DFT results

Within PBEsol, Ga2O3 in R3m is found to have a one-third of the trace of the high-frequency dielectric tensor of 4.381 and a mean long-wavelength refractive index of 2.093. Experimentally, Ga2O3 (β, C2/m) has an electronic permittivity of 3.6 and a refractive index of 1.9 (approximate, near infrared).
GaAl2InO6 in R3 was studied in PBEsol, where its one-third of the trace of the high-frequency dielectric tensor equals 3.952, its mean long-wavelength refractive index equals 1.988 and its n_e − n_o equals -0.045.
Rb4SeS in P4/mmm, no. 123 was studied in PBE, where its one-third of the trace of the high-frequency dielectric tensor equals 3.264 and its mean long-wavelength refractive index equals 1.807.
MgGeO3 ilmenite was studied in PBE, where its one-third of the trace of the high-frequency dielectric tensor equals 3.644, its mean long-wavelength refractive index equals 1.909 and its n_e − n_o equals -0.098. As measured, MgGeO3 (phase not stated) has a refractive index of 1.759 (at 589 nm, greatest principal value).
CdMg3F8 in Pm-3m, no. 221 was studied in PBEsol, where its one-third of the trace of the high-frequency dielectric tensor equals 2.308, its mean long-wavelength refractive index equals 1.519 and its n_e − n_o equals 0.000.
CaMg3F8 in Immm was studied in PBE, where its one-third of the trace of the high-frequency dielectric tensor equals 2.037 and its mean long-wavelength refractive index equals 1.427.
rock-salt SrTe in Fm-3m was studied in PBE, where its one-third of the trace of the high-frequency dielectric tensor equals 6.144, its mean long-wavelength refractive index equals 2.479 and its n_e − n_o equals 0.000. In experiments on it, the refractive index is 2.408 (at 589 nm).
Y2ScLuO6 in Cm, no. 8 was studied in r2SCAN+D3(BJ), where its one-third of the trace of the high-frequency dielectric tensor equals 3.937 and its mean long-wavelength refractive index equals 1.984.
Within PBE, K8SeS3 in Pm-3m, no. 221 is found to have a one-third of the trace of the high-frequency dielectric tensor of 3.154, a mean long-wavelength refractive index of 1.776 and a n_e − n_o of 0.000.
Li4H8O4Br3Cl in Pm, no. 6 was studied in PBEsol, where its one-third of the trace of the high-frequency dielectric tensor equals 2.985 and its mean long-wavelength refractive index equals 1.728.
Within PBE, AlSc2GaB2N6 in Cm, no. 8 is found to have a one-third of the trace of the high-frequency dielectric tensor of 6.377 and a mean long-wavelength refractive index of 2.525.
Mg2Zn2SnSiO8 in Imm2 was studied in r2SCAN, where its one-third of the trace of the high-frequency dielectric tensor equals 3.628 and its mean long-wavelength refractive index equals 1.905.
α-CsCl was studied in PBE, where its one-third of the trace of the high-frequency dielectric tensor equals 2.921, its mean long-wavelength refractive index equals 1.709 and its n_e − n_o equals 0.000. Experiment gives CsCl (Pm-3m) an electronic permittivity of 2.69 and a refractive index of 1.6418 (at 589 nm).
Within PBEsol, BeNaCsF4 in P63, no. 173 is found to have a one-third of the trace of the high-frequency dielectric tensor of 1.933, a mean long-wavelength refractive index of 1.390 and a n_e − n_o of 0.011.
Within r2SCAN, rock-salt SrS in Fm-3m is found to have a one-third of the trace of the high-frequency dielectric tensor of 4.272, a mean long-wavelength refractive index of 2.067 and a n_e − n_o of 0.000. As measured, SrS (Fm-3m) has an electronic permittivity of 4.36 (rock-salt) and a refractive index of 2.107 (at 589 nm, tabulated sodium D-line value).
Within PBE, wurtzite AlP in P63mc is found to have a one-third of the trace of the high-frequency dielectric tensor of 8.200. Measurements on AlP (sphalerite, F-43m) find an electronic permittivity of 7.5 (derived from refractive index measurements).
TiZrSrBaO6 in F-43m, no. 216 was studied in PBE, where its one-third of the trace of the high-frequency dielectric tensor equals 5.473, its mean long-wavelength refractive index equals 2.340 and its n_e − n_o equals 0.000.
Within PBEsol, TiHfO4 in Pmc21, no. 26 is found to have a one-third of the trace of the high-frequency dielectric tensor of 3.686 and a mean long-wavelength refractive index of 1.920. In the lab, TiHfO4 (orthorhombic, Pbcn) shows a refractive index of 2.08 (film, at 550 nm, as deposited, XPS Hf:Ti 0.48:0.52).
Within AM05, Mg3SiGe2N3P3 in P31m, no. 157 is found to have a one-third of the trace of the high-frequency dielectric tensor of 7.673 and a mean long-wavelength refractive index of 2.770.
PtRb2C2 in P-3m1, no. 164 was studied in PBEsol (remark: doubtful), where its one-third of the trace of the high-frequency dielectric tensor equals 7.470 and its mean long-wavelength refractive index equals 2.733.
Within PBE, alpha-AlF3 in R-3c is found to have a one-third of the trace of the high-frequency dielectric tensor of 1.935, a mean long-wavelength refractive index of 1.391 and a n_e − n_o of 0.001. In the lab, it shows a refractive index of 1.35 (at 500 nm).
CdZn2Mg3Te6 in Cm, no. 8 was studied in PBEsol, where its one-third of the trace of the high-frequency dielectric tensor equals 7.233 and its mean long-wavelength refractive index equals 2.689.
Within PBEsol, TaKO3 in P4mm, no. 99 is found to have a one-third of the trace of the high-frequency dielectric tensor of 5.530, a mean long-wavelength refractive index of 2.352 and a n_e − n_o of 0.000. In experiments on TaKO3 (Pm-3m), the electronic permittivity is 4.592. In experiments on TaKO3 (cubic, Pm-3m), the refractive index is 2.24 (single crystal, at 623 nm).
Within PBEsol, Ba2ZrTiO6 in P4mm is found to have a one-third of the trace of the high-frequency dielectric tensor of 5.365, a mean long-wavelength refractive index of 2.316 and a n_e − n_o of -0.087.
Within PBEsol, Ti2PbSrO6 in Fm-3m, no. 225 is found to have a one-third of the trace of the high-frequency dielectric tensor of 7.492, a mean long-wavelength refractive index of 2.737 and a n_e − n_o of 0.000. In the lab, Pb0.5Sr0.5TiO3 (alloy) shows a refractive index of 2.27 (film, at 532 nm).
Within PBE, In3Sc3Y2N8 in Pmm2, no. 25 (remark: doubtful) is found to have a one-third of the trace of the high-frequency dielectric tensor of 9.902 and a mean long-wavelength refractive index of 3.147.
YSiGeTaO8 in I-4, no. 82 was studied in PBEsol, where its one-third of the trace of the high-frequency dielectric tensor equals 4.763, its mean long-wavelength refractive index equals 2.182 and its n_e − n_o equals -0.089.
Within PBEsol, InGa2Al3As2P4 in Cm (remark: doubtful) is found to have a one-third of the trace of the high-frequency dielectric tensor of 9.959.
Sr3AsBr3 in Pm-3m was studied in PBEsol, where its one-third of the trace of the high-frequency dielectric tensor equals 5.016, its mean long-wavelength refractive index equals 2.240 and its n_e − n_o equals 0.000.
Within PBE, NaLi2Cu3Cl6 in P31m (remark: doubtful) is found to have a one-third of the trace of the high-frequency dielectric tensor of 3.401.
Within PBE, RbCsO6Cl2 in R3m, no. 160 is found to have a one-third of the trace of the high-frequency dielectric tensor of 2.308, a mean long-wavelength refractive index of 1.519 and a n_e − n_o of -0.116.
Within LDA, Li3PS4 in I-42m is found to have a one-third of the trace of the high-frequency dielectric tensor of 4.508, a mean long-wavelength refractive index of 2.123 and a n_e − n_o of 0.059.